optB88-vdW//rev-vdW-DF2 gives SiBr$_3$I* decomposition to SiBr$_3$* + I* on the Si termination of C49-TiSi$_2$(021) in the a < c < b cell setting (remark: not checked against measurements) a reaction energy for separately adsorbed reactants and products of -1.37 eV.

RPBE ΔSCF on r2SCAN+rVV10 geometries predicts that a surface Ru atom (bonded to 9 Ru, and to C and Co of the adsorbate; 0.1 Å above the adsorbate-free surface's top heavy atom; one of 2 alike) beside intact adsorbed CoCp(CO)2 on adsorbate-free Ru(0001) (coverage 0.99 × 10¹⁴ cm⁻²) (remark: its lab check passed, but had no case like this; at best metastable, as a reacted form is lower) has a Ru 3d5/2 BE (vs. E$_F$, one-point calibration to experiment) of 279.72 eV and a XPS chemical shift of Ru 3d5/2 from the substrate component of -0.27 eV.

r2SCAN + spin-orbit coupling predicts that Mg$_2$Rh (I4/mmm) (remark: not checked against measurements) has a spin-summed Fermi surface area of 23.1 Å⁻², an average Fermi velocity of 8.25 ×10⁵ m/s and a DOS at E$_F$ of 0.302 states/(eV atom).

r2SCAN with semicore states predicts that a Ga atom (bonded to 4 O at 1.80 to 1.94 Å) in amorphous In-Ga-Zn oxide (In:Ga:Zn = 1:4:1) (defect-free, quenched sample 2) (remark: such values missed their lab check; a learned potential made the glass; the sign means little, as η is near 1) has a ⁷¹Ga quadrupole coupling constant (C_Q) of 24.9 MHz.

PBEsol ΔSCF on r2SCAN+rVV10 geometries gives a C atom (in C10H9ClHf; bonded to 2 C and Hf, and to 2 W of the surface) of reacted HfCp2Cl2 (split into C10H9ClHf (on W), H (on W) and Cl (on W)) on bare W(110) (coverage 0.88 per nm²) (remark: its lab check passed, but had no case like this; other products may be lower) a C 1s BE (vs. E$_F$, one-point calibration to experiment) of 284.44 eV.

RPBE//rev-vdW-DF2 gives the decomposition of surface-bound CH$_2$CHC to surface-bound CH$_2$CC and hydrogen adatom on Ir(211) an activation energy (E$_a$) relative to the adsorbed reactant state of 0.43 eV.

r2SCAN+rVV10 gives AlMe2(OiPr) adsorbed on bare CoSi2(111), ending in a Si-Co-Si trilayer (coverage 0.91 per nm², intact) (remark: at best metastable, as a reacted form is lower in r2SCAN+rVV10) a length of the shortest adsorbate-to-surface Al-Co bond of 2.61 Å, a length of the shortest adsorbate-to-surface O-Si bond of 1.73 Å, a largest Al-O bond length change upon adsorption of 0.215 Å, a largest C-O bond length change upon adsorption of 0.067 Å and a largest Al-C bond length change upon adsorption of 0.041 Å.

ωB97X-D3(BJ) gives the gas-phase ligand exchange SiCl4 + AlH3 → SiHCl3 + AlH2Cl an entropy of reaction at 298 K and 1 bar of 28.7 J/(mol K) and a zero-point energy correction to the reaction enthalpy of 7.7 kJ mol⁻¹.

r2SCAN predicts that a Zn atom (bonded to 4 O; 2.87 Å from the defect) at interstitial H (charge -1; as a hydroxyl; nearest metals Zn at 2.2 Å, Zn at 2.3 Å, In at 2.5 Å, Zn at 2.7 Å and Zn at 2.9 Å) in amorphous In-Ga-Zn-O (In:Ga:Zn = 1:1:4) (remark: not checked against measurements; a learned potential made the glass; metals trap two of the electrons, and in HSE06 such forms are almost never as stable as charge +1; includes a lasting rearrangement of the glass; without the cell's charged background, about 0.2 eV higher per unit of positive charge; with the core hole its sign may differ) has an initial-state ΔBE(Zn 1s) vs. the Zn mean in the defect-free film of -0.07 eV and an initial-state Zn 1s core-level shift (CLS) from the same atom's binding energy in the pristine structure of 0.14 eV.

r2SCAN gives a Ga atom (bonded to 4 O; 2.71 Å from the defect) at an O vacancy (charge +2; the missing O was bonded to 1 In and 2 Ga; nearest metals In at 2.1 Å, Ga at 2.6 Å, Ga at 2.7 Å, Ga at 2.8 Å and Zn at 3.0 Å) in amorphous-phase InGaZnO$_4$ (remark: not checked against measurements; a learned potential made the glass; includes a lasting rearrangement of the glass; without the cell's charged background, about 0.2 eV higher per unit of positive charge; with the core hole its sign may differ) an initial-state ΔBE(Ga 1s) vs. the Ga mean in the defect-free film of 0.18 eV and an initial-state Ga 1s core-level shift (CLS) from the same atom's binding energy in the pristine structure of -0.28 eV.

ωB97M-V without VV10//ωB97X-D3(BJ) predicts that gaseous MoCp2(OH) (name: bis(cyclopentadienyl)(hydroxo)molybdenum) (remark: not checked against measurements) has a rotationally averaged electronic polarisability in the static limit of 21.1 Å^3.

scalar-relativistic LDA predicts that the isolated neutral Sc–Ni diatomic system (lowest electronic state found, classical scattering, repulsive part of the potential, vs. center-of-mass energy) (remark: not checked against measurements) has a cross section for momentum transfer at an energy of 100 eV of 2.93 Å², a cross section for momentum transfer at an energy of 300 eV of 1.82 Å², a cross section for momentum transfer at an energy of 1000 eV of 0.998 Å² and a cross section for momentum transfer at an energy of 3000 eV of 0.506 Å².

rev-vdW-DF2//r2SCAN+rVV10 predicts that the etch step (*Ge)SiH3 + H(g) → *Ge• + SiH4(g) (H• breaking the last Si-Ge back bond, from the Si side; once the site has reacted with 2 H2) on Si$_{0.5}$Ge$_{0.5}$(100)-2×1 capped with one H per dimer atom (Si site with initial d(Si–H) = 1.48, 1.48, 1.49 Å and d(Si–Ge) = 2.39 Å, 1.22 nm² supercell) (remark: not checked against measurements; its electronic state is in doubt; one random arrangement of the alloy) has an energy of the adsorbed products relative to the separated reactants, before desorption of -2.01 eV and an energy to desorb the gaseous product of 0.25 eV.

r2SCAN + Landauer transport predicts that MoSi$_2$ (C11b structure) with Si replaced by S at the (112)[1$\bar{1}$0] STGB (segregant areal density 4.89 nm^-2) (remark: this method missed its lab check on pure metals' clean boundaries; may not be converged; sensitive to the cell, as the crystal has few channels) has a solute-induced increase in specific grain boundary resistance of -3.5 fΩ m², an area-specific resistance of 11.4 fΩ m², a mean reflection coefficient for electrons of 59.7 % and an area-normalized Landauer conductance of 0.05243 ×10¹⁵ S/m².

PBE0-D3(BJ)//ωB97X-D3(BJ) gives gaseous Ge(O)H2 (name: dihydridooxogermanium) (remark: not checked against measurements; the ion is at best metastable) an adiabatic ionization energy of 9.68 eV.

RPBE//rev-vdW-DF2 gives the CH$_3$N(CH$_3$)CH$_2$CN(CH$_3$)CH$_3$* fragmentation step giving CH$_3$N(CH$_3$)CCH$_2$* + N(CH$_3$)$_2$* on a NiAl(110) slab with an Al/Ni mixed termination an activation energy (E$_a$) relative to the adsorbed reactant state of 0.56 eV.

PW6B95-D3(BJ)//ωB97X-D3(BJ) predicts that the reactant complex for gas-phase abstraction from RhCl(CO)$_2$ by CH$_3$ to give Rh(CO)$_2$ and CH$_3$Cl (spin multiplicity 2) (remark: not checked against measurements) has a H − H(separated reactants) at 298 K of -110.0 kJ mol⁻¹.

PBEsol ΔSCF on r2SCAN geometries gives the Ru interstitial in cubic AsGa (charge +2, atom: Ga with 4 As at 2.40 to 2.50 Å and 1 Ru at 2.61 Å, 2.6 Å from the defect) (remark: such values missed their lab check, which had only other elements; one k-point can split like atoms by about 0.3 eV) a change in gallium 2p binding energy from its perfect-crystal value of 0.54 eV.

ωB97M-V//r2SCAN+rVV10 gives the reaction C4H9S* + H2O → BuSH + OH* at a full inhibitor layer of butanethiol (bound by BuSH + OH* → C4H9S* + H2O; 4.1 per nm²) on amorphous WO3 with 4.1 OH per nm² (a model of tungsten's native oxide) (1.46 nm² cell) (remark: r2SCAN+rVV10 missed its lab check on layers' densities and losses; one patch of a glass that a learned potential made) a ΔE$_{rxn}$ (separated reactants → adsorbed products) of -0.62 eV, a reaction energy from the separated reactants to the separated products of -0.07 eV and a ΔE$_{des}$ (gaseous product) of 0.55 eV.

transition-state theory on HSE06-D3(BJ)//r2SCAN+rVV10 predicts that the reaction NH3(g) → NH2* + H* (dissociative adsorption; NH2 goes to the Ga atom and H to the N atom) at two bonded surface atoms (bare Ga and bare N) on GaN (10$\bar{1}$0) (clean surface, in-plane strain −3.0%) (surface cell area 1.24 nm²) (remark: r2SCAN+rVV10 missed its lab check on barriers) has a log10 of the rate constant in s⁻¹ from the adsorbed state at 700 °C of 9.1, a log10 of the rate constant in s⁻¹ from the adsorbed state at 900 °C of 9.8 and a log10 of the rate constant in s⁻¹ from the adsorbed state at 1100 °C of 10.4.

PBE0-D3(BJ)//ωB97X-D3(BJ) predicts that the gas-phase ion-pair formation e⁻ + Si(O)MeCl → SiMeCl⁺ + O⁻ + e⁻ (remark: not checked against measurements) has a thermodynamic threshold (T = 0 K) of 13.05 eV.

HSE06 gives TiB (Pnma) (r2SCAN structure, axes b < c < a) an areal ballistic conductance for transport normal to the (111) plane of 0.845 ×10¹⁵ S/m².

r2SCAN ΔSCF on r2SCAN+rVV10 geometries gives an F atom (in F4Mo; bonded to Mo, and to Al of the surface) of reacted MoF6 (split into F4Mo (on Al and O) and 2 × F (on Al)) on bare α-Al2O3(0001) (coverage 0.73 per nm²) (remark: its lab check passed, but had no case like this; other products may be lower) a F 1s BE (vs. E$_{vac}$ of the adsorbate-free surface, one-point calibration to experiment) of 691.08 eV.

RPBE predicts that Se solute at the Σ5(310)[001] STGB in fcc Cu (solute concentration at the boundary of 1 atom/0.81 nm²) (remark: only its sign in r2SCAN was checked against measurements) has a Δ(2γ_int) per solute atom in the Rice-Wang model, solute in the as-cleaved position (negative = embrittling) of -1.66 eV.

r2SCAN + spin-orbit coupling predicts that Br$_2$La$_2$P (P$\bar{3}$m1) (r²SCAN geometry) (remark: without dispersion, so weakly bound layers or chains may lie too far apart) has an a-axis ρ₀λ figure of merit in the constant-mean-free-path approximation of 23.1 ×10⁻¹⁶ Ω m², a ρ₀λ product along c (constant mean free path approximation) of 2530 ×10⁻¹⁶ Ω m² and a constant-mean-free-path ρλ (harmonic mean over the three principal axes) of 34.5 ×10⁻¹⁶ Ω m².

LAK gives Pd5B2 (C2/c) (r2SCAN structure, axes b < c < a) a constant-mean-free-path ρλ (harmonic mean over the three principal axes) of 15.0 ×10⁻¹⁶ Ω m².

ωB97M-V//ωB97X-D3(BJ) predicts that gaseous SiF3(Me-amd) (name: (N,N'-dimethylacetamidinato)trifluorosilane) (remark: not checked against measurements; the ion is at best metastable; a dipole-bound anion wouldn't show in this basis) has an adiabatic electron affinity (AEA) of -0.08 eV.

r2SCAN predicts that LaPd2In (P63/mmc) has a length of lattice vector a of 4.662 Å and a unit-cell parameter c of 9.395 Å. Experimentally, it has a = 4.644, c = 9.354 Å (293 K, diffraction).

B2GP-PLYP-D3(BJ)//ωB97X-D3(BJ) predicts that gaseous ReOF2 (name: difluorooxorhenium) (remark: not checked against measurements; a ground state's spin is unsure; spin-contaminated) has a vertical detachment energy (VDE) of the anion of 2.49 eV.

r2SCAN-D4//ωB97X-D3(BJ) gives the gas-phase dissociative electron attachment e⁻ + AlCl3(NCMe) → AlCl2(NCMe) + Cl⁻ (NCMe: acetonitrile) (remark: not checked against measurements) a thermodynamic threshold (T = 0 K) of 1.63 eV.

PBEsol gives tetragonal (P42/nmc) ZrO$_2$:Ga with Ga at a cation-site fraction of 6.25% and compensating V_O at an O-site fraction of 1.56% (in-plane lattice fixed to the polar phase's (001) plane at -1% biaxial strain, most stable orientation of this phase, one Zr$_{30}$Ga$_2$O$_{63}$ special quasirandom structure) (remark: not checked against measurements) an average high-frequency dielectric constant ε$_∞$ of 5.48.

PBEsol gives barium-doped Hf$_{0.5}$Zr$_{0.5}$O$_2$ in the polar Pca2_1 phase, Ba on 3.12% of cation sites with compensating V_O on 1.56% of O sites (Zr$_{16}$Hf$_{15}$BaO$_{63}$ SQS (one configuration), (001) film, in-plane strain +3% biaxial, single domain, long axis labelled 1, polarization axis labelled 3 with its sense taken from the fluorite parent) (remark: not checked against measurements) an elastic stiffness constant C$_{44}$ of 71 GPa, an elastic stiffness constant C$_{55}$ of 33 GPa and an elastic stiffness constant C$_{66}$ of 75 GPa.